Calculated properties

Calculations on tetragonal MgZrZn (P4/nmm) (+2.4% isotropic strain within the (001) plane) with PBEsol yield a density of states within about 0.2 eV of the Fermi energy of 0.661 states/eV per atom and an avg. in-plane stress (+ = tension) of 1.303 GPa.
Calculations on tetragonal Pd₂AuIn (P4/mmm) with LAK yield a density of states within about 0.2 eV of the Fermi energy of 0.174 states/eV per atom.
Calculations on tetragonal ZrAuAl₂ (P4/mmm) (using the ZrAuGa₂ cell parameters) with optB88-vdW yield a density of states within about 0.2 eV of the Fermi energy of 0.421 states/eV per atom and a Fermi-surface average of v_F of 5.842 10⁵ m/s.
Calculations on Co2MnAl (P4/mmm) with PBEsol yield a density of states within about 0.2 eV of the Fermi energy of 0.464 states/eV per atom, a Fermi-surface average of v_F of 2.864 10⁵ m/s, a spin polarization near E_F of 82.56 %, a VRH shear modulus G of 117.5 GPa, an aggregate Young's modulus Y (VRH) of 297.5 GPa and an elastic stiffness constant C11 of 396.0 GPa.
Calculations on V₂AlC MAX phase (-1.5% isotropic strain within the (10-10) plane) with HISS yield a density of states within about 0.2 eV of the Fermi energy of 0.385 states/eV per atom, a strain energy per atom of 5.998 meV/atom and an avg. in-plane stress (+ = tension) of -6.050 GPa.
Calculations on tetragonal CaTaIr (P4/nmm) (using the CaHfIr cell parameters) with SOGGA11 yield a density of states within about 0.2 eV of the Fermi energy of 0.658 states/eV per atom.
With N12, we obtain for tetragonal Y₂ZrP₃ (I4/mmm) a density of states within about 0.2 eV of the Fermi energy of 0.249 states/eV per atom.
Calculations on orthorhombic YRuAl₂ (Cmcm) (using the YCoAl₂ cell parameters) with r²SCAN yield a density of states within about 0.2 eV of the Fermi energy of 0.636 states/eV per atom.
With r²SCAN, we obtain for monoclinic Ag₂CuAl (P2/m) a density of states within about 0.2 eV of the Fermi energy of 0.272 states/eV per atom, a Fermi-surface average of v_F of 10.15 10⁵ m/s, a directionally averaged bare plasma frequency of 7.772 eV and a direction-averaged ρλ of 9.751 10⁻¹⁶ Ω m².
Calculations on Pt3PdSi2 (Cm) with optB86b-vdW yield a density of states within about 0.2 eV of the Fermi energy of 0.479 states/eV per atom.
With WC, we obtain for trigonal HfMo₃Ga₂C₂ (P3m1) a density of states within about 0.2 eV of the Fermi energy of 0.463 states/eV per atom.
With vdW-DF-cx, we obtain for ZrTaSnSe6 (P3m1) a density of states within about 0.2 eV of the Fermi energy of 0.304 states/eV per atom.
Calculations on tetragonal Ag₃Pd (I4/mmm) (using the Ag₃Cu cell parameters) with r2SCAN+rVV10 yield a density of states within about 0.2 eV of the Fermi energy of 0.266 states/eV per atom and a Fermi-surface average of v_F of 11.24 10⁵ m/s.
Calculations on SrPtZn (P-6m2) with vdW-DF-C09 yield a density of states within about 0.2 eV of the Fermi energy of 0.375 states/eV per atom.
With HSE06, we obtain for Heusler TaCo₂Al (-2.25% axial strain along [110] at fixed cross-section) a density of states within about 0.2 eV of the Fermi energy of 0.139 states/eV per atom, a spin polarization near E_F of 96.75 %, a maximum site-projected spin moment of 1.354 μB, a strain energy per atom of 8.405 meV/atom and a longitudinal stress in uniaxial tension (+) or compression (−) of -9.277 GPa. Experiment gives unstrained TaCo2Al (Fm-3m) an ordered moment of 0.75 μB (for Co).
With BEEF-vdW, we obtain for rhombohedral PtAu (R-3m) (using the PtPd cell parameters) a density of states within about 0.2 eV of the Fermi energy of 0.565 states/eV per atom and a Fermi-surface average of v_F of 6.621 10⁵ m/s.
Calculations on tetragonal AuCuIn₄ (P4/mmm) (+1% biaxial strain parallel to (110), zero out-of-plane strain) with HSE06 yield a density of states within about 0.2 eV of the Fermi energy of 0.303 states/eV per atom, a strain energy per atom of 2.132 meV/atom and an avg. in-plane stress (+ = tension) of 1.435 GPa.
Calculations on orthorhombic Ru₃Rh (Pmm2) with PBEsol yield a density of states within about 0.2 eV of the Fermi energy of 0.870 states/eV per atom, a Fermi-surface average of v_F of 5.173 10⁵ m/s, a directionally averaged bare plasma frequency of 7.516 eV and a direction-averaged ρλ of 5.267 10⁻¹⁶ Ω m².
With HSE06, we obtain for Pt4Pb (I4/m) a density of states within about 0.2 eV of the Fermi energy of 0.497 states/eV per atom, an elastic stiffness constant C11 of 234.8 GPa, an elastic stiffness constant C12 of 203.8 GPa, an elastic stiffness constant C13 of 191.7 GPa, an elastic stiffness constant C33 of 220.2 GPa and an elastic stiffness constant C44 of 5.46 GPa.
With LDA, we obtain for orthorhombic CaAg₂ (Imma) (-3% isotropic strain within the (010) plane) a density of states within about 0.2 eV of the Fermi energy of 0.378 states/eV per atom, a strain energy per atom of 19.85 meV/atom and an avg. in-plane stress (+ = tension) of -5.123 GPa.
With LDA, we obtain for cubic TiNbRu₂ (Fm-3m) (remark: doubtful) a density of states within about 0.2 eV of the Fermi energy of 0.927 states/eV per atom.
With HISS, we obtain for trigonal AgNiSb₂ (P-3m1) a density of states within about 0.2 eV of the Fermi energy of 0.253 states/eV per atom and a Fermi-surface average of v_F of 9.707 10⁵ m/s.
Calculations on cubic Ta₃InB (Pm-3m) with PBEsol yield a density of states within about 0.2 eV of the Fermi energy of 1.038 states/eV per atom, a directionally averaged bare plasma frequency of 3.617 eV and a direction-averaged ρλ of 10.38 10⁻¹⁶ Ω m².
With HSE06, we obtain for tetragonal Ti₂Pt (I4/mmm) a density of states within about 0.2 eV of the Fermi energy of 0.426 states/eV per atom, a Fermi-surface average of v_F of 6.590 10⁵ m/s, a VRH shear modulus G of 78.42 GPa, an aggregate Young's modulus Y (VRH) of 205.5 GPa, an elastic stiffness constant C11 of 272.5 GPa and an elastic stiffness constant C12 of 143.5 GPa.
With rSCAN, we obtain for rhombohedral GaSnO₂ (R-3m) a density of states within about 0.2 eV of the Fermi energy of 0.094 states/eV per atom.
With r²SCAN, we obtain for orthorhombic Cu₂SnTe₃ (Imm2) (+3% isotropic strain within the (010) plane) a density of states within about 0.2 eV of the Fermi energy of 0.139 states/eV per atom, a strain energy per atom of 15.19 meV/atom and an avg. in-plane stress (+ = tension) of 2.704 GPa.
With HSE06, we obtain for hexagonal HfCuP (P-6m2) a density of states within about 0.2 eV of the Fermi energy of 0.083 states/eV per atom, a VRH shear modulus G of 86.25 GPa, an aggregate Young's modulus Y (VRH) of 221.2 GPa, an elastic stiffness constant C11 of 286.3 GPa, an elastic stiffness constant C12 of 144.1 GPa and an elastic stiffness constant C13 of 111.5 GPa.
Calculations on Mg3Rh2Cu (P4/mmm) with LDA yield a density of states within about 0.2 eV of the Fermi energy of 0.334 states/eV per atom.
With optB86b-vdW, we obtain for W3V2C5 (P-6m2) a density of states within about 0.2 eV of the Fermi energy of 0.548 states/eV per atom.
With r²SCAN, we obtain for tetragonal Zr₄AgCu (I422) a density of states within about 0.2 eV of the Fermi energy of 1.265 states/eV per atom, a directionally averaged bare plasma frequency of 3.312 eV, a basal-plane Drude plasma energy ħω_p of 3.345 eV, a c-axis Drude plasma frequency of 3.248 eV, a direction-averaged ρλ of 12.01 10⁻¹⁶ Ω m² and a ρ_0λ within the basal plane of 11.86 10⁻¹⁶ Ω m².
With r2SCAN+rVV10, we obtain for tetragonal MgNi₂Ga (P4/mmm) a density of states within about 0.2 eV of the Fermi energy of 0.547 states/eV per atom and a Fermi-surface average of v_F of 4.938 10⁵ m/s.
Calculations on tetragonal Ag₂Au (I4/mmm) (+1% isotropic strain within the (001) plane) with HLE17 yield a density of states within about 0.2 eV of the Fermi energy of 0.238 states/eV per atom and a Fermi-surface average of v_F of 12.76 10⁵ m/s.